Computed values

Task: estimate the DFT (PBE) result for trigonal AuCuSn2 in P-3m1 (ε_[1-100] = +0.75%, uniaxial).
Answer: volume 21.5 Å³/atom

Task: estimate the PET-MAD-S 1.6 (machine-learned potential) result for cubic In2O in Pn-3m.
Answer: volume 20.6 Å³/atom

Q: What does MACE-MPA-0 (machine-learned potential) give for RuPd2NiSi4 in Pm (+2.4% uniaxial strain along [100])?
A: The volume is 13.9 Å³/atom.

Experimentally, CsVBr3 (P63/mmc) has a volume of 31.36 Å³/atom (diffraction).
Task: estimate the DFT (PBEsol) result for hexagonal CsVBr3 in P6_3/mmc ((0001)-layered antiferromagnetic order).
Answer: volume 29.8 Å³/atom

Task: estimate the rev-vdW-DF2 result for trigonal PdReTe4 in P-3m1 (at a pressure of 1.5 GPa).
Answer: volume 24.6 Å³/atom

Q: What does SevenNet-l3i5 (machine-learned potential) give for LuAl3O6 in R3?
A: The volume is 9.7 Å³/atom.

Q: What does GFN1-xTB (tight binding) give for trigonal InGa2BP4 in P3m1 (ordered, space group P3m1, 20% unlike pairs)?
A: The volume is 20.6 Å³/atom.

Q: What does MACE-MPA-0+D3(BJ) (machine-learned potential) give for rhombohedral InScZnO4 in R3m (ε_[1-100] = +1.5%, uniaxial)?
A: The volume is 12.9 Å³/atom.